Computed values

crystal	symmetry	system	method	remark	result	measured
Y3Mg3CuSi2	P-62m	-	r2SCAN	-	volume 21.2 Å^3/atom	-
Cs3As7	P21	-	r2SCAN+rVV10	-	ΔHf -0.49 eV per atom	-
FeO	P21/c	-	r2SCAN+U	-	maximum local magnetic moment 3.41 Bohr magnetons; saturation magnetic polarisation Js 0.00 T; energy of the lowest non-ferromagnetic order relative to the ferromagnetic state -28 meV per magnetic atom	FeO (Fm-3m): ordered moment 4.03 μB (for Fe, for the composition Fe₀.₉₉O, at 8 K, by neutron diffraction, on a powder)
Ba2HgO2I2	C2/m	-	LDA	-	computed direct gap Eg^dir 3.42 eV	-
Li5V3O8	No. 5	-	r2SCAN	-	maximum local magnetic moment 1.11 Bohr magnetons; saturation magnetic polarisation Js 0.17 T; energy of the lowest non-ferromagnetic order relative to the ferromagnetic state -16 meV per magnetic atom	-
Na2FeSiS4	No. 82	-	r2SCAN	-	volume 22.3 Å^3/atom	-
CsCuCrF6	No. 74	-	r2SCAN+U	-	computed direct gap Eg^dir 1.04 eV	-
Cr3F7	C2/m	-	r2SCAN+U	-	volume 13.1 Å^3/atom	-
Rb2Te2	No. 55	-	DD-r2SCANH with spin-orbit coupling	-	computed electronic band gap 2.07 eV	-
NaLaSe2	No. 166	-	r2SCAN+rVV10	-	volume 28.0 Å^3/atom	-
Mn2GeO6	No. 113	-	r2SCAN	-	density 5.57 g cm⁻³; energy above the convex hull of competing phases 4 meV atom⁻¹; E_coh 4.98 eV per atom	-
Y3RhIr2Sn3	No. 189	nonmagnetic calculation	r2SCAN	-	ΔHf -0.93 eV per atom	-
Tl5Tm2Bi3Te10	Cmcm	-	HSE06	4f levels left out	computed direct gap Eg^dir 1.38 eV	-
Cs2Co2O5	No. 12	-	r2SCAN+U	-	density 4.43 g cm⁻³	-
BiRhTe3	Pnma	-	PBE	-	net magnetization 0.00 μ_B/atom	-
Mn3Co3Si2	Im-3m	-	PBE	-	density 7.34 g cm⁻³; energy above the convex hull of competing phases 146 meV atom⁻¹; E_coh 4.74 eV per atom; N(EF) 0.99 per eV per atom	-
Ta2VGe6	No. 21	-	r2SCAN	-	ΔHf -0.17 eV per atom	-
Fe2O3	P42/ncm	-	r2SCAN+U	-	maximum local magnetic moment 3.60 Bohr magnetons; saturation magnetic polarisation Js 0.00 T; energy of the lowest non-ferromagnetic order relative to the ferromagnetic state -364 meV per magnetic atom	Fe2O3 (maghemite (γ)): saturation magnetisation 0.511 T (297 K); Fe2O3 (α, corundum, R-3c): ordered moment 5 μB (for Fe, approximate, neutron diffraction)
KFeAs	No. 129	-	r2SCAN	-	computed direct gap Eg^dir 0.67 eV	-
MnNbO4	No. 119	-	r2SCAN	the magnetic order is undecided	net magnetization 0.67 μ_B/atom	-
HgSc2Se4	No. 2	-	r2SCAN+rVV10	-	G-modulus 26 GPa; E-modulus 63 GPa	-
Ti8NbN	Cmcm	-	r2SCAN	-	computed electronic band gap 0.00 eV	-
Cu2MnSnTe4	No. 121	-	r2SCAN	-	volume 29.4 Å^3/atom	-
TlCuHgTeSe	No. 62	-	HSE06	-	computed electronic band gap 0.57 eV	-
KIF6	No. 31	-	r2SCAN	-	ΔHf -2.05 eV per atom	-
Rb2Na4O3	P-3m1	-	r2SCAN+rVV10	-	volume 18.1 Å^3/atom	-
FeNi3N	No. 221	-	PBE	-	maximum local magnetic moment 3.16 Bohr magnetons; saturation magnetic polarisation Js 0.00 T; abs(P(EF)) 0.0 %; energy of the lowest non-ferromagnetic order relative to the ferromagnetic state -12 meV per magnetic atom	(Fe0.25Ni0.75)4N (alloy, γ' perovskite-type, Pm-3m): saturation moment per atom 0.678 μB (powder, 80 K, vibrating sample magnetometer)
Ga3Se2S	No. 156	-	r2SCAN	-	ΔHf -0.71 eV per atom	-
WO2	No. 60	-	r2SCAN	-	density 10.97 g cm⁻³; energy above the convex hull of competing phases 51 meV atom⁻¹; E_coh 6.60 eV per atom; N(EF) 0.17 per eV per atom	WO2 (MoO2 type, monoclinic, P21/c): density 10.82 g/cm³ (X-ray); WO2 (P21/c): cohesive energy 6.63 eV per atom (atomization enthalpy at 298 K, from measured heats, thermochemical cycle)
NaIn4Br5	No. 51	-	r2SCAN+rVV10	-	density 4.81 g cm⁻³; energy above the convex hull of competing phases 17 meV atom⁻¹; E_coh 2.85 eV per atom	-
AgBiW2O8	No. 82	-	r2SCAN	-	high-frequency dielectric constant ε∞ (r2SCAN) 4.86	-
Ir2S3	No. 60	-	r2SCAN	-	ΔHf -0.51 eV per atom	formation enthalpy -244.5 kJ/mol (298 K)